Computed values

Task: estimate the DFT-LDA result for CoNiSi4 (P4/mmm) (remark: doubtful: it includes the strain energy of another functional's geometry).
Answer: formation energy -0.56 eV/atom

Experiment gives InAs (wurtzite, P63mc) a band gap of 0.48 eV (nanostructure, 10 K, polarized photocurrent spectroscopy).
Task: estimate the HSEsol result for the (11-20) surface of wurtzite InAs (P63mc) (8.6 Å film).
Answer: calculated band gap 1.65 eV